First-principles data

Within HSE06, NbBa<sub>3</sub>As<sub>3</sub>O (space group Pnma) is found to have a calculated smallest direct gap of 1.65 eV and a calculated E<sub>g</sub> (with SOC) of 1.57 eV.
Within HSE06, C15H8BrNS2 (space group P-1) is found to have a calculated smallest direct gap of 2.84 eV and a calculated E<sub>g</sub> (with SOC) of 2.84 eV.
Ra<sub>3</sub>Te<sub>2</sub>Se (space group P-3m1) was studied in HSE06, where its calculated smallest direct gap equals 2.82 eV, its calculated E<sub>g</sub> (with SOC) equals 2.30 eV and its calculated direct band gap with SOC equals 2.49 eV.
RbTaV2O8 (space group Pnma) was studied in HSE06, where its calculated smallest direct gap equals 4.34 eV, its calculated E<sub>g</sub> (with SOC) equals 4.32 eV and its calculated direct band gap with SOC equals 4.33 eV.
ZrPaI<sub>4</sub> (space group Cm) was studied in r2SCAN+rVV10, where its calculated smallest direct gap equals 0.37 eV and its calculated E<sub>g</sub> (with SOC) equals 0.26 eV.
LaSrAsSe (space group R3m) was studied in HSE06, where its calculated smallest direct gap equals 1.71 eV and its calculated E<sub>g</sub> (with SOC) equals 1.27 eV.
PaPdF<sub>6</sub> (space group P-1) was studied in HSE06, where its calculated smallest direct gap equals 2.01 eV.
Within HSE06, C12H14Cl2N2Pd (space group P-1) is found to have a calculated smallest direct gap of 4.08 eV and a calculated E<sub>g</sub> (with SOC) of 4.04 eV.
As measured, GeP (C2/m) has a band gap of 0.9 eV. monoclinic germanium phosphide (space group C2/m) was studied in GW (G0W0@r2SCAN), where its calculated smallest direct gap equals 1.41 eV, its quasiparticle renormalization factor Z at the VBM equals 0.77, its renormalisation factor Z at the conduction-band minimum equals 0.78, its calculated E<sub>g</sub> (with SOC) equals 1.21 eV and its calculated direct band gap with SOC equals 1.41 eV.
PtCuLa<sub>4</sub>Ba<sub>2</sub>O<sub>10</sub> (space group Cmmm) was studied in HSE06, where its calculated smallest direct gap equals 3.36 eV and its calculated E<sub>g</sub> (with SOC) equals 3.24 eV.
Na2NpTiS4 (space group P2/m) was studied in r2SCAN, where its calculated smallest direct gap equals 0.33 eV and its calculated E<sub>g</sub> (with SOC) equals 0.26 eV.
MoK<sub>3</sub>F<sub>8</sub> (space group C2/c) was studied in HSE06, where its calculated smallest direct gap equals 3.95 eV.
Experiment gives LiNbO3 (R3c) a smallest direct gap of 3.9 eV (single crystal, 298 K, direct transition) and an optical gap of 3.8 eV (single crystal, approximate, absorption edge at 330 nm). lithium niobate (LiNbO<sub>3</sub>) (space group P4mm) was studied in HSE06, where its calculated smallest direct gap equals 4.15 eV and its calculated E<sub>g</sub> (with SOC) equals 3.44 eV.
Within r2SCAN+rVV10, CsAs2S4 (space group P-1) is found to have a calculated smallest direct gap of 2.18 eV.
NbCs<sub>3</sub>Br<sub>7</sub> (space group Cm) was studied in r2SCAN+rVV10, where its calculated smallest direct gap equals 0.54 eV.
Within HSE06, K<sub>2</sub>FeCr<sub>2</sub>O<sub>8</sub>·2H<sub>2</sub>O (space group P-1) is found to have a calculated smallest direct gap of 1.87 eV.